DFT (PBEsol) run on indium aluminum arsenide (In6AlAs7) (I-4m2, tetragonal), neutral arsenic vacancy (site 2 of 4), supercell of 28 atoms finished: mean outward shift of the defect site's first shell of neighbours = -0.180 Å, largest shift of a host atom = 0.993 Å
r2SCAN+rVV10 run on SnGe3S2Se2 (Pm, monoclinic), 2D slab, 1 ML (remark: doubtful) finished: ionization energy = 5.01 eV
DFT (r2SCAN) run on K4IBr2Cl (I4/mmm, tetragonal) (remark: doubtful: the cell and its end members may not have kept one structure) finished: energy of mixing from K4Br3Cl and K4I3Cl in the Im-3m structure = 12.63 meV/atom
MACE-MPA-0 (machine-learned potential) run on cubic barium metastannate (Pm-3m, cubic) finished: shear modulus (Hill average) = 83.01 GPa, Young's modulus (Hill average) = 206.1 GPa, elastic constant C11 = 246.7 GPa, elastic constant C12 = 76.04 GPa, elastic constant C44 = 81.51 GPa; vs experimental value: shear modulus = 99.9 GPa (polycrystal, 95% dense, ultrasonic pulse-echo), Young's modulus = 244 GPa (cubic, ceramic)
PBE+D3(BJ) run on BiSbSeTe2 (P1), neutral Te vacancy (next to 3 Bi and 3 Sb), 30-atom cell, from the pure elements finished: formation energy = 1.63 eV
SCAN run on MgO (Fm-3m), (001) surface, 6.3 Å film (remark: doubtful: it includes the strain energy of another functional's geometry) finished: surface energy = 1.16 J/m2; vs experimental value: surface energy = 1.2 J/m² ((001) face, extrapolated to 0 K, cleavage or contact angle)
optB86b-vdW run on carbon (R-3m, rhombohedral) (remark: without LO-TO splitting) finished: highest zone-center phonon frequency = 1574 cm-1; vs experimental value: C (diamond, Fd-3m): highest zone-centre phonon = 1332 cm⁻¹ (single crystal, Raman)
EAM (force field) run on Co3Au (Pm-3m), (111) surface, 8.4 Å film finished: surface energy = 1.59 J/m2
PET-OMat-S (machine-learned potential) run on CdMnBr2Cl2, sheet finished: energy of mixing from CdMnCl4 and CdMnBr4 as such sheets = -1.093 meV/atom
DFT (PBEsol) run on LiCuClBr (P3m1), (11-20) surface, 11.6 Å film finished: ionization energy = 5.41 eV
DFT (PBEsol) run on zinc silicon nitride (R-3m, rhombohedral), (11-20) surface plane, 7.1 Å thick film finished: ionization energy = 4.60 eV
PBE+D3(BJ) run on ordered W0.5Mo0.5Se2 (Pmma, orthorhombic), 2D slab, 3L finished: calculated band gap = 0.95 eV; vs experimental value: W0.5Mo0.5Se2 (monolayer, P63/mmc): optical gap = 1.57 eV (monolayer, 300 K, photoluminescence)
PBE+D3 run on ordered Sn0.5Si0.5O2 (Cmmm, orthorhombic), neutral silicon antisite on the tin site, 24-atom host supercell, chemical potentials taken from the elemental phases (remark: doubtful: it includes the strain energy of another functional's geometry) finished: formation energy = -3.36 eV
DFT (LDA) run on ZrHfS2Se2 (P-3m1, trigonal), hafnium-site vanadium, sublattice concentration 1/4 (remark: doubtful: the moment doesn't fit the electron count, so bands are partly filled on this k-mesh) finished: calculated gap between filled and empty levels = 0.000 eV
DFT (LDA) run on ullmannite-type PdSbTe, (001) surface plane, 13.3 Å thick film finished: calculated band gap = 0.00 eV; vs experimental value: bulk PdSbTe (cobaltite type): band gap = 0 eV (a metal, no gap)
r2SCAN+D3(BJ) run on tetragonal ZrOS (P4/nmm), (100) surface, 9.0 Å film finished: ionization energy = 6.15 eV
PBE+D3(BJ) run on BiSb3Se2Te4 (Cm, monoclinic), 2D slab, 1 ML finished: mean distance to the nearest neighbour = 2.980 Å, height between the outermost atoms = 7.147 Å, lattice constant a = 4.192 Å, lattice constant b = 7.264 Å
DFT (PBE) run on indium aluminum oxide (InAlO3) (Imma, orthorhombic) finished: formation energy = -2.16 eV/atom
DFT (LDA) run on trirutile-type magnesium ditantalate, (001) surface plane, 4.6 Å thick film finished: ionization energy = 7.70 eV
PBE0@PBE run on BeCdSeTe (P3m1, trigonal), (11-20) surface plane, 8.3 Å thick film finished: calculated band gap = 3.27 eV
DFT (PBE) run on magnesium cadmium zinc oxide (MgCdZn4O6) (P3m1, trigonal) finished: formation energy = -1.54 eV/atom
DFT (PBE) run on ordered AlP0.6As0.4 (Imm2, orthorhombic), (100) surface plane, 5.9 Å thick film finished: calculated smallest direct gap = 0.555 eV
PBE+D3(BJ) run on MoSeTe (P21/m, monoclinic) finished: mean spacing of the layers = 6.488 Å
DFT (PBE) run on ordered Al0.75Ga0.25N (Pm, monoclinic) finished: density = 3.931 g/cm³, mean distance to the nearest neighbour = 1.908 Å, lattice constant a = 5.082 Å, lattice constant b = 3.150 Å, lattice constant c = 5.454 Å, β of the conventional cell = 90.04 °